First-principles data

Task: estimate the HSE06 hybrid DFT result for AuPd$_2$Zn (P4/mmm, no. 123) (remark: doubtful: it relaxed to a cell whose proportions differ from the given one's by over 8%).
Answer: average volume per atom 15.4 Å^3/atom

Q: What does GGA-PBEsol give for half-Heusler FeSbTa?
A: The average volume per atom is 17.0 Å^3/atom.

Q: What does AM05 give for IrNiSn$_4$ (P4/mmm, no. 123)?
A: The average volume per atom is 20.4 Å^3/atom.

Task: estimate the MACE-MPA-0 (machine-learned potential) result for KNaRbSe$_4$Ta (I-4, no. 82).
Answer: average volume per atom 35.3 Å^3/atom

Q: What does TPSS give for Mg6GeO8 (Fm-3m)?
A: The average volume per atom is 10.0 Å^3/atom.

Q: What does GGA-PBEsol give for Cs4TlCl5 (I4) (+1.2% uniaxial strain along [100])?
A: The average volume per atom is 39.4 Å^3/atom.

Q: What does GGA-PBEsol give for L10 AlMn?
A: The average volume per atom is 12.7 Å^3/atom.

Task: estimate the r2SCAN+D3(BJ) result for Hf$_2$SSe$_5$Sn (P3m1, no. 156) (under uniaxial strain of +2.4% in the [11-20] direction).
Answer: average volume per atom 25.5 Å^3/atom

Q: What does optB88-vdW give for Ba2SiSe5 (Cm)?
A: The average volume per atom is 31.5 Å^3/atom.

Task: estimate the GGA-PBEsol result for AgAl$_2$NaS$_4$ (I-4, no. 82) ((001) in-plane biaxial strain of +1%).
Answer: average volume per atom 21.6 Å^3/atom

Task: estimate the r2SCAN+SOC result for Ti4PtLi (P4/mmm) (-2.4% biaxial strain in the (110) plane).
Answer: average volume per atom 16.2 Å^3/atom

Task: estimate the r2SCAN meta-GGA result for AsMg$_2$Sb$_3$Sr$_4$ (Cm, no. 8).
Answer: average volume per atom 33.0 Å^3/atom

Q: What does HSE06 hybrid DFT give for In3Al2As5 (R3m) (+4.5% uniaxial strain along [0001])?
A: The average volume per atom is 26.9 Å^3/atom.

Task: estimate the MACE-MPA-0 (machine-learned potential) result for Ir$_2$Mg$_3$Rh (P4/mmm, no. 123).
Answer: average volume per atom 15.4 Å^3/atom

Task: estimate the PET-MAD-S 1.6+D3(BJ) (machine-learned potential) result for AlAsSeSi (P3m1, no. 156).
Answer: average volume per atom 23.6 Å^3/atom

Q: What does r2SCAN meta-GGA give for In$_2$O$_5$Sr$_2$ (C2/m, no. 12)?
A: The average volume per atom is 14.8 Å^3/atom.
Experiment gives In2O5Sr2 (Ima2) a volume of 15.46 Å³/atom (diffraction).

Q: What does PET-OMat-S+D3(BJ) (machine-learned potential) give for Ag$_2$Au$_2$SSe (Pm, no. 6) (remark: doubtful: it relaxed to a cell whose proportions differ from the given one's by over 8%)?
A: The average volume per atom is 22.6 Å^3/atom.

Task: estimate the HSE06 hybrid DFT result for AlF$_5$Mn (Immm, no. 71).
Answer: average volume per atom 12.3 Å^3/atom
In the lab, AlF5Mn (Cmcm) shows a volume of 12.03 Å³/atom (diffraction).

Q: What does r2SCAN meta-GGA give for Pb2Cd2S3Se (R-3m)?
A: The average volume per atom is 24.0 Å^3/atom.

Task: estimate the DFT-LDA result for Rh$_2$TiV$_3$ (P4mm, no. 99).
Answer: average volume per atom 13.2 Å^3/atom

Q: What does r2SCAN meta-GGA give for AlNbO$_6$Pb$_2$ (Fm-3m, no. 225)?
A: The average volume per atom is 12.1 Å^3/atom.

Q: What does MACE-MPA-0+D3(BJ) (machine-learned potential) give for CaLi$_2$Rb$_2$Se$_4$Zn (C222, no. 21)?
A: The average volume per atom is 26.6 Å^3/atom.

Task: estimate the GGA-PBEsol result for H$_4$PtSr$_2$ (I4/mmm, no. 139).
Answer: average volume per atom 14.0 Å^3/atom

Task: estimate the r2SCAN meta-GGA result for wurtzite-derived Mg2SbN3 (Cmc21).
Answer: average volume per atom 13.5 Å^3/atom